Simulation summary

Q: What does DFT (r2SCAN) give for rhombohedral Sc2YAlO6 (space group R-3, #148)?
A: The volume is 11.8 Å³ per atom.

Q: What does OFR2 give for cubic Ba2ZrPdO6 (space group Fm-3m, #225)?
A: The formation energy is -2.54 eV per atom.

Task: estimate the DFT (r2SCAN) result for orthorhombic Hf5ZrSn2Ge (space group Amm2, #38).
Answer: volume 21.2 Å³ per atom

Task: estimate the SCAN+rVV10 result for tetragonal MgIr8 (space group I4/mmm, #139).
Answer: density of states within about 0.2 eV of the Fermi level 0.914 states/eV per atom

Task: estimate the DFT-PBEsol result for Ta5Sn2C3 (space group R-3m).
Answer: density of states within about 0.2 eV of the Fermi level 0.455 states/eV per atom

Task: estimate the rev-vdW-DF2 result for orthorhombic IF5 (space group Cmc21, #36).
Answer: volume 16.7 Å³ per atom
Experimentally, IF5 (C2/c) has a volume of 15.91 Å³/atom (diffraction).

Task: estimate the DFT-PBEsol result for orthorhombic PbTaNO2 (space group Imma, #74).
Answer: formation energy -1.67 eV per atom

Task: estimate the WC result for L10 FeAu.
Answer: net magnetic moment 1.46 μB per atom

Task: estimate the DFT-PBEsol result for rhombohedral SnGe3S4 (space group R-3m, #166).
Answer: volume 20.1 Å³ per atom

Task: estimate the DFT-PBEsol result for orthorhombic Cu2CdSiSe4 (space group Ama2, #40).
Answer: volume 22.3 Å³ per atom

Q: What does DFT-PBEsol give for trigonal YLuLa2O6 (space group P-3m1, #164) (remark: without LO-TO splitting)?
A: The highest zone-center phonon frequency is 573 cm⁻¹.

Task: estimate the vdW-DF-C09 result for Ni4AuIn (space group C2/m).
Answer: volume 13.1 Å³ per atom

Task: estimate the DFT-PBEsol result for La2Zn2Cu (space group C2/m) (remark: without LO-TO splitting).
Answer: highest zone-center phonon frequency 199 cm⁻¹

Task: estimate the DFT-PBEsol result for trigonal Ag2PtF6 (space group P-3m1, #164) (at the lattice parameters of K2PtF6) (remark: doubtful).
Answer: hole mass (harmonic mean over directions) 6.033 m_e

Task: estimate the DFT-PBEsol result for MnZnSc4Se8 (space group F-43m).
Answer: volume 23.3 Å³ per atom

Q: What does TASK give for triclinic C6H14F2N2O10Sn2 (space group P-1, #2) (at 1 GPa) (remark: doubtful)?
A: The mean electron effective mass is 3.35 electron masses.

Q: What does DFT (LDA) give for TiNbMo2O6 (space group R3)?
A: The net magnetic moment is 0.11 μB per atom.

Q: What does DFT-PBEsol give for monoclinic IrNiCu5 (space group Cm, #8)?
A: The calculated band gap is 0.00 eV.

Task: estimate the DFT (r2SCAN) result for cubic Cs2PoI6 (space group Fm-3m, #225) ((110) in-plane biaxial strain of +4.5%, no out-of-plane cell relaxation) (remark: without LO-TO splitting).
Answer: highest zone-center phonon frequency 135 cm⁻¹

Q: What does DFT-PBEsol give for Mg2Zn3S5 (space group Imm2) (-1% uniaxial strain along [010])?
A: The mean electron effective mass is 0.20 electron masses.

Task: estimate the hybrid DFT (HSE06) result for tetragonal Cu2CdGeSe4 (space group I-4, #82) (at the lattice parameters of Cu2ZnGeSe4).
Answer: calculated smallest direct gap 1.198 eV
Experiment gives unstrained Cu2CdGeSe4 (I-42m) a band gap of 1.29 eV (300 K).

Task: estimate the DFT-PBEsol result for orthorhombic Ti2CuAl (space group Pmmm, #47) ((001)-plane biaxial strain: +3%).
Answer: calculated band gap 0.00 eV

Task: estimate the vdW-DF-C09 result for trigonal BaSrRh2O6 (space group P3m1, #156) ((0001)-plane biaxial strain: +3.6%).
Answer: density of states within about 0.2 eV of the Fermi level 0.601 states/eV per atom

Q: What does DFT (r2SCAN) give for Sr4Sn3O10 (space group I4/mmm) (+2.4% biaxial strain in the (100) plane)?
A: The lattice constant c is 29.53 Å, the density is 5.817 g/cm³, the mean distance to the nearest neighbour is 2.198 Å, the shortest distance from O to its first shell of neighbours is 2.010 Å, the longest distance from O to its first shell of neighbours is 2.090 Å and the strain normal to the (100) plane is -1.196 %.